DFT results

We ran HSE06 on 4H-CdI₂ (P6₃mc, #186) and found that its calculated E_g is 3.12 eV. Measurements on it find a band gap of 3.47 eV (an indirect gap, at an unstated temperature, from the absorption edge). We ran HSE06 on La₂PdH₃O₂ (C2/m, #12) and found that its calculated E_g is 0.28 eV. When TaMo3B2C2 (Amm2) is calculated with r²SCAN, the calculated E_g is 0.00 eV. We ran DD-RSH-CAM on B1 KH and found that its calculated E_g is 6.47 eV. We ran r²SCAN+rVV10 on FeOF (Pmmn) and found that its calculated E_g is 1.50 eV. We ran HSEsol on LiBaP (P-6m2, #187) and found that its calculated E_g is 1.25 eV. When Cs₂AgCuCl₆ (I4/mmm, #139) is calculated with HSE06, the calculated E_g is 0.87 eV. We ran an optimally tuned hybrid with spin-orbit coupling on SnBr₃ (R-3, #148) and found that its calculated E_g is 2.41 eV. When Mn₂OsBe₃ (P6₃/mmc, #194) is calculated with r²SCAN, the calculated E_g is 0.00 eV. When antifluorite Cu₂S is calculated with GGA-PBE, the calculated E_g is 0.00 eV. Experimentally, Cu2S (phase not stated) has a band gap of 1.2 eV (0 K). When AgSbP2S6 (P-31c) is calculated with HSE06, the calculated E_g is 2.09 eV. When Sb₂Te₂Se (R-3m, #166) is calculated with r²SCAN+D4, the calculated E_g is 0.00 eV. Experiment gives Sb2Te2Se (alloy, R-3m) a band gap of 0.24 eV (300 K, infrared transmission). When CsNbN₂ (Fd-3m, #227) is calculated with DD-r²SCANH with spin-orbit coupling, the calculated E_g is 2.89 eV. We ran GGA-PBE on Li₄VO₄F (Cc, #9) and found that its calculated E_g is 4.04 eV. We ran HSE06 on CdAs₂ (Pna2₁, #33) and found that its calculated E_g is 1.65 eV. Measurements on CdAs2 (I4122) find a band gap of 1.0 eV (298 K). When NaCN (Imm2, #44) is calculated with HSE06, the calculated E_g is 7.09 eV. When VN2Br2 (Immm) is calculated with HSE06+D3, the calculated E_g is 2.49 eV. We ran r²SCAN+rVV10 on CaI2 (Fd-3m) and found that its calculated E_g is 3.97 eV. In the lab, CaI2 (P-3m1) shows a band gap of 6.0 eV. We ran r²SCAN+rVV10 on CoMoBr₃Cl₂ (P-1, #2) and found that its calculated E_g is 1.31 eV. We ran HSE06 on Rb₄AuCl₅ (C2/m, #12) and found that its calculated E_g is 4.73 eV. When PbBrCl (Pnma, #62) is calculated with G0W0 with spin-orbit coupling, the calculated E_g is 4.40 eV. We ran GGA-PBE on ZrNiAl-type ErPdAl (remark: 4f levels left out) and found that its calculated E_g is 0.00 eV. We ran HSE06 on AgCuSe (P212121) and found that its calculated E_g is 0.20 eV. When Gd2S3-type Sc₂O₃ (Pnma, #62) is calculated with GGA-PBE, the calculated E_g is 2.46 eV. Measurements on Sc2O3 (Ia-3) find a band gap of 5.7 eV.